DFT results

Task: estimate the AM05+SOC result for C1 Nb1 Ta1 (P3m1, no. 156) (remark: doubtful: it includes the strain energy of another functional's geometry).
Answer: formation energy -0.59 eV/atom

Task: estimate the r²SCAN result for T2-MgAl2C2.
Answer: formation energy -0.25 eV/atom

Task: estimate the DFT-LDA result for B2 N1 P1 (P3m1, no. 156).
Answer: formation energy -0.42 eV/atom

Task: estimate the r²SCAN result for C1 N1 Zr2 (P-3m1, no. 164).
Answer: formation energy -1.37 eV/atom

Task: estimate the MS2 result for B6 Ca1 (Pm-3m, no. 221) (remark: doubtful: it includes the strain energy of another functional's geometry).
Answer: formation energy -0.41 eV/atom
As measured, B6 Ca1 (Pm-3m) has a formation enthalpy of -28.6 kcal/mol, or -0.177 eV/atom (298 K).

Q: What does PET-MAD-S 1.6 (machine-learned potential) give for Ag1 Al2 Cu1 (P3m1, no. 156)?
A: The formation energy is 0.00 eV/atom.

Task: estimate the GGA-PBEsol result for Ge1 Ta1 W1 (I4mm, no. 107).
Answer: formation energy 0.01 eV/atom

Q: What does r2SCAN+rVV10 give for rock-salt ScSe?
A: The formation energy is -1.83 eV/atom.

Q: What does GGA-PBEsol give for Al1 As1 In2 Sb2 (I-4m2, no. 119)?
A: The formation energy is -0.11 eV/atom.

Q: What does MACE-MPA-0 (machine-learned potential) give for Al1 Cu1 Ti2 (I4/mmm, no. 139)?
A: The formation energy is -0.24 eV/atom.

Task: estimate the PET-OMat-S (machine-learned potential) result for Ge1 Si1 W1 (Fdd2, no. 43).
Answer: formation energy 0.02 eV/atom

Q: What does GGA-PBEsol give for Co1 Ni1 Ta2 (Pmmm, no. 47)?
A: The formation energy is -0.16 eV/atom.

Task: estimate the WC result for ordered Cd0.5Zn0.5S0.5Se0.5 (P3m1, no. 156).
Answer: formation energy -0.61 eV/atom

Q: What does PET-OMat-S (machine-learned potential) give for Co1 Cu1 Mo1 Ni1 (I-4m2, no. 119)?
A: The formation energy is 0.12 eV/atom.

Task: estimate the DFT-LDA result for Au1 In1 Sb1 (P4/nmm, no. 129) (remark: doubtful: it includes the strain energy of another functional's geometry).
Answer: formation energy -0.04 eV/atom

Q: What does GGA-PBEsol give for Al1 Ga2 Zr1 (Fm-3m, no. 225)?
A: The formation energy is -0.07 eV/atom.

Task: estimate the PET-OMAD-S (machine-learned potential) result for Ag1 Al4 (I4/mmm, no. 139).
Answer: formation energy -0.03 eV/atom

Task: estimate the GGA-PBEsol result for rock-salt ScSb (Fm-3m, no. 225).
Answer: formation energy -0.98 eV/atom
Experimentally, ScSb (Fm-3m) has a formation enthalpy of -224 kJ/mol, or -1.161 eV/atom (298 K, direct synthesis calorimetry).

Task: estimate the PET-OMAD-S (machine-learned potential) result for NbTaVC2 (R3m).
Answer: formation energy -0.57 eV/atom

Task: estimate the MACE-MPA-0 (machine-learned potential) result for Cd1 O3 Pb1 (R-3c, no. 167).
Answer: formation energy -0.91 eV/atom

Task: estimate the GGA-PBEsol result for ordered PtGe0.5Si0.5 (P4mm, no. 99).
Answer: formation energy -0.53 eV/atom

Q: What does GGA-PBEsol give for C2 Ti1 V1 (P4/mmm, no. 123)?
A: The formation energy is -0.71 eV/atom.

Q: What does GGA-PBEsol give for C2 Mo1 N1 Zr2 (P3m1, no. 156)?
A: The formation energy is -0.85 eV/atom.

Task: estimate the PET-OMAD-S (machine-learned potential) result for B1 In1 P2 (R3m, no. 160).
Answer: formation energy 0.12 eV/atom

Q: What does GGA-PBE give for ZrTiGe2 (R-3m)?
A: The formation energy is -0.60 eV/atom.

Task: estimate the PET-OMAD-S+D3(BJ) (machine-learned potential) result for ordered In0.25Ga0.25Al0.5P (I-42m, no. 121).
Answer: formation energy -0.38 eV/atom

Task: estimate the DFT-LDA result for Au1 Ru1 (P-6m2, no. 187).
Answer: formation energy 0.52 eV/atom

Task: estimate the GGA-PBEsol result for Pd2Si (Fm-3m).
Answer: formation energy -0.66 eV/atom
As measured, Pd2Si (P-62m) has a formation enthalpy of -240 kJ/mol, or -0.828 eV/atom (298 K).

Q: What does PET-OMAD-S (machine-learned potential) give for As1 Ca2 Cl1 (R-3m, no. 166)?
A: The formation energy is -1.69 eV/atom.

Task: estimate the r2SCAN+SOC result for D019 Ti3Sn (remark: doubtful: it includes the strain energy of another functional's geometry).
Answer: formation energy -0.33 eV/atom

Task: estimate the DFT-LDA result for InAl3P4 (I-42m).
Answer: formation energy -0.51 eV/atom

Q: What does r²SCAN give for L10 NiCu?
A: The formation energy is 0.08 eV/atom.